Computed values

Compound, Symmetry, System, Functional, Cell volume per atom [A^3/atom], observed
HfZrO4, #12, -, DFT (PBEsol), 14, -
ZrNi2Si2, #139, under 5 GPa, WC, 13, ZrNi2Si2 (I4/mmm) at ambient pressure: volume = 13.61 Å³/atom (diffraction)